With DFT (r2SCAN), we obtain for monoclinic BaSn2O3 (C2/c, #15) (+2.25% shear strain between [001] and [010]) (remark: without LO-TO splitting) a highest optical phonon frequency at Γ of 636 cm^-1.
With DFT (r2SCAN), we obtain for SrLaPd2Sb2 (P-3m1) (remark: without LO-TO splitting) a highest optical phonon frequency at Γ of 191 cm^-1.
Calculations on trigonal Cs3ClBr2 (P-3m1, #164) with MACE-MPA-0 (machine-learned potential) (remark: without LO-TO splitting) yield a highest optical phonon frequency at Γ of 121 cm^-1.
Calculations on tetragonal LaOsSi3 (I4mm, #107) with optB88-vdW (remark: without LO-TO splitting) yield a highest optical phonon frequency at Γ of 384 cm^-1.
Calculations on trigonal IrAg2CuAl4 (P3m1, #156) with DFT-PBEsol (remark: without LO-TO splitting) yield a highest optical phonon frequency at Γ of 378 cm^-1.
With hybrid DFT (HSE06), we obtain for monoclinic ScTaO4 (C2/m, #12) (remark: without LO-TO splitting) a highest optical phonon frequency at Γ of 887 cm^-1.
With DFT-PBEsol, we obtain for tetragonal CoPdP (P4/nmm, #129) (remark: without LO-TO splitting) a highest optical phonon frequency at Γ of 456 cm^-1.
Calculations on tetragonal La3RuZn2 (P4/mmm, #123) with DFT-PBEsol (remark: without LO-TO splitting) yield a highest optical phonon frequency at Γ of 133 cm^-1.
When BaMoO4 (I41/a) is measured, the highest zone-centre phonon is 892 cm⁻¹ (spontaneous Raman). Calculations on orthorhombic BaMoO4 (Cmcm, #63) with DFT (r2SCAN) (remark: without LO-TO splitting) yield a highest optical phonon frequency at Γ of 911 cm^-1.
With PET-OMAD-S (machine-learned potential), we obtain for orthorhombic IrCu3 (Pmmm, #47) (remark: without LO-TO splitting) a highest optical phonon frequency at Γ of 235 cm^-1.
With hybrid DFT (HSE06), we obtain for orthorhombic W2TaAl3 (Cmmm, #65) (remark: without LO-TO splitting) a highest optical phonon frequency at Γ of 346 cm^-1.
With DFT-PBEsol, we obtain for delta-Pd2Al3 (P-3m1, #164) (remark: without LO-TO splitting) a highest optical phonon frequency at Γ of 338 cm^-1.